Calculated properties

compound & space group & case & functional & remark & result & lab value \\
\hline
SrAgO₂ & No. 12 & Pt replacing Ag (Pt_Ag) (10-fold site), site fraction 1/6 & r2SCAN & - & substitution energy -0.77 eV & - \\
BaCaCdAs₂ & No. 36 & - & HISS & - & theoretical smallest direct gap 1.613 eV & - \\
Sc₃CrS₆ & No. 148 & Br replacing S (Br_S), 4.17% Br-doped & PBEsol & doubtful: the moment doesn't fit the electron count, so bands are partly filled on this k-mesh & net spin moment of the cell 12.87 μB; largest spin moment on one atom 2.771 μB & - \\
MnAlSi & No. 129 & Pb replacing Al (Pb_Al), site fraction 1/8 & HSE06 & doubtful & substitution energy 1.73 eV & - \\
AgCuIn2Sn2S8 & Imm2 & neutral S vacancy (next to 1 Cu, 2 In and 1 Sn), 28-atom cell, from the pure elements & PBEsol & - & formation energy 1.95 eV & - \\
(1 0 0) Ta₃WMo₂ surface & No. 65 & slab thickness = 4.6 Å & r²SCAN+SOC & - & work function 4.73 eV & - \\
Hf₂RuSi₂ & No. 127 & neutral Si self-interstitial (Siᵢ), simulation box of 30 atoms & LAK & - & density of states within about 0.4 eV of the Fermi level 0.342 states/eV per atom & - \\
(1 0 0) Au₃Ge₂ surface & No. 2 & slab thickness = 4.9 Å & PBEsol & doubtful & density of states within about 0.2 eV of the Fermi level 0.490 states/eV per atom & - \\
FeCu8 & I4/mmm & (100) surface, 7.6 Å film & EV93 & not the ground state & work function 3.90 eV & - \\
HfTiW₁₄ & No. 65 & neutral W vacancy (V_W) (site 2 of 6), simulation box of 32 atoms & r2SCAN & - & mean outward shift of the defect site's first shell of neighbours -0.041 Å; largest shift of a host atom 0.052 Å & - \\
TaZnAl2 & P4/mmm & neutral Ta-on-Zn antisite, 32-atom cell, from the pure elements & MACE-MPA-0 (machine-learned potential) & - & formation energy 0.12 eV & - \\
Cs₂NaMnH₆ & No. 164 & neutral Mn vacancy (V_Mn), simulation box of 60 atoms & HISS & - & net spin moment of the cell 13 μB; largest spin moment on one atom 2.730 μB & - \\
(1 1 0) Ga₂AsBi surface & No. 122 & slab thickness = 10.6 Å & PBEsol & - & ionization energy 4.44 eV & - \\
(112̄0) Co₂PdNi surface & No. 187 & slab thickness = 6.4 Å & HSE06 & - & theoretical band gap 0.00 eV & - \\
Mg₄AgAu₅InHg & No. 10 & - & r²SCAN+SOC & - & density of states within about 0.4 eV of the Fermi level 0.246 states/eV per atom & - \\
NbPtSi & No. 62 & Co replacing Pt (Co_Pt), 25% Co-doped & r2SCAN & - & lattice constant a 6.415 Å; lattice constant b 3.759 Å; lattice constant c 7.304 Å; mean distance from the doped site to its 4 nearest neighbours 2.341 Å; change in volume per atom -3.369 % & - \\
Mg3Ir2Ag & P4/mmm & (110) surface, 11.2 Å film & optB88-vdW & - & work function 4.70 eV & - \\
Ba₂ZnO₃ & No. 15 & S replacing O (S_O) (site 3 of 4), site fraction 1/12 & HSE06 & - & substitution energy 1.61 eV & - \\
gamma-CuMoO4 & P-1 & - & PBEsol & doubtful & formation energy -1.49 eV/atom & - \\
ZnGeO₃ ilmenite & - & - & r2SCAN & - & volume 9.9 Å³/atom & - \\
Ag₃PS₄ & No. 31 & Ga replacing Ag (Ga_Ag) (site 1 of 2), site fraction 1/12 & PBEsol0 & - & theoretical widest gap near the Fermi level 3.175 eV; theoretical gap between filled and empty levels 3.175 eV & undoped Ag3PS4 (Pmn21): band gap = 2.43 eV (powder, diffuse reflectance) \\
Ta₃NbW₈ & No. 156 & Zr replacing Ta (Zr_Ta) (next to 3 Nb and 5 W), site fraction 1/12 & HSE06 & - & substitution energy 1.00 eV & - \\
MnGe₂ & No. 140 & - & PBEsol & - & density of states within about 0.4 eV of the Fermi level 0.674 states/eV per atom; spin polarisation near the Fermi level 7.44 %; largest spin moment on one atom 1.525 μB & - \\
Ti2Nb2CN3 & P4/mmm & (110) surface, 8.6 Å film & HISS & - & theoretical band gap 0.00 eV & - \\
TiTe₂ & No. 186 & S replacing Te (S_Te) (site 1 of 2), site fraction 1/16 & r²SCAN+D3(BJ)-ATM & - & substitution energy -1.10 eV & - \\
Ni2In3 & P-3m1 & Cd substituting for Ni, 1 in 12 & r2SCAN & - & density of states within about 0.4 eV of the Fermi level 0.304 states/eV per atom & - \\
MgCdZnS₃ & No. 8 & neutral S vacancy (V_S) (next to 1 Cd, 2 Mg and 1 Zn), simulation box of 36 atoms & DD-RSH-CAM & - & theoretical widest gap near the Fermi level 3.297 eV; theoretical gap between filled and empty levels 3.297 eV & - \\
Sc2Zn2Sn & P4/mbm & - & LDA & - & density of states within about 0.4 eV of the Fermi level 0.557 states/eV per atom & - \\
La2NiAl4Ge2 & I4/mmm & - & LDA & - & density of states within about 0.2 eV of the Fermi level 0.479 states/eV per atom & - \\
delafossite CuInO2 & R-3m & Be substituting for In, 1 in 7 & AM05 & doubtful & net spin moment of the cell 0.000 μB; largest spin moment on one atom 0.000 μB & - \\
NiCu₃Ag₃Zn & No. 38 & - & r2SCAN & - & density of states within about 0.4 eV of the Fermi level 0.344 states/eV per atom; energy of mixing from NiCu6Zn and NiAg6Zn in the P4/mmm structure 65.31 meV/atom & - \\
(1 0 0) ScAg₈ surface & No. 139 & slab thickness = 8.6 Å & r2SCAN & - & work function 4.28 eV & - \\